{"formula": "Cd₂SSe", "sg": "R3̄m", "xc": "SevenNet-0 (machine-learned potential)", "elastic modulus C44 [GPa]": 21.85, "Poisson's ratio (Hill)": 0.344, "longitudinal sound speed in the polycrystalline material [km s⁻¹]": 3.928, "polycrystalline transverse sound velocity [km s⁻¹]": 1.918, "Debye temperature (elastic) [K]": 227.9}
{"formula": "TiCuAl₄", "sg": "Amm2", "case": "-0.5% equibiaxial strain in (001)", "xc": "GGA-PBE", "lattice parameter a [angstrom]": 3.847, "b lattice parameter [angstrom]": 3.923, "c [angstrom]": 12.03, "calculated density [g/cm³]": 4.013, "average nearest-neighbor distance [angstrom]": 2.729, "shortest center-to-vertex distance in the Ti coordination polyhedron [angstrom]": 2.750}
{"formula": "Sr₅Ni₂Cr₃O₁₄", "sg": "C2/m", "xc": "PBE+U", "lattice parameter a [angstrom]": 9.638, "b lattice parameter [angstrom]": 5.661, "c [angstrom]": 11.74, "cell angle beta (conventional cell) [degrees]": 91.80}
{"formula": "Sb", "sg": "R3̄m", "case": "starting from the P21/m structure", "xc": "DFT-LDA", "volume [Å³/atom]": 29, "lab value": "Sb (Pm-3m): volume 31.55 Å³/atom (diffraction)"}
{"formula": "WMoSe6", "sg": "P4/mmm", "xc": "revPBE", "formation energy from the elements [eV atom⁻¹]": 0.2}
{"formula": "Na2Li3F5", "sg": "I4/mmm", "case": "+3% biaxial strain in the (001) plane, other dimensions held", "xc": "r²SCAN", "calculated Eg (direct) [eV]": 7.497}
{"formula": "BaAg₂O₂", "sg": "I4₁/amd", "xc": "r²SCAN", "direction-averaged hole mass mh (harmonic mean) [mₑ]": 0.670}
{"formula": "PdPtCo₂O₄", "sg": "C2/m", "case": "ε = +3% along [001], all other strain components zero", "xc": "GGA-PBE", "average nearest-neighbor distance [angstrom]": 1.946, "shortest center-to-vertex distance in the Pt coordination polyhedron [angstrom]": 2.011, "maximum first-shell Pt–neighbour separation r_max [angstrom]": 2.011}
{"formula": "WMo₃SeTe₇", "case": "two-dimensional structure", "xc": "GGA-PBEsol", "average DOS within approximately ±0.2 eV of the Fermi level [states/eV per atom]": 0.297}
{"formula": "NbWCo₆", "sg": "P6̄m2", "case": "-1.2% equibiaxial strain in (0001)", "xc": "GGA-PBEsol", "lattice parameter a [angstrom]": 5.006, "c [angstrom]": 4.094, "calculated density [g/cm³]": 11.78, "average nearest-neighbor distance [angstrom]": 2.426, "shortest center-to-vertex distance in the Nb coordination polyhedron [angstrom]": 2.503, "maximum first-shell Nb–neighbour separation r_max [angstrom]": 2.547}
{"formula": "K₂PtC₂", "sg": "P3̄m1", "case": "(112̄0) biaxial strain, ε∥ = +4.5%, ε⊥ = 0", "xc": "PET-OMat-S (machine-learned potential)", "strain energy per atom [meV/atom]": 52.36, "average in-plane stress (tensile positive) [GPa]": 6.626}
{"formula": "Li2MgBi", "sg": "P4/mmm", "xc": "GGA-PBE", "volume [Å³/atom]": 21}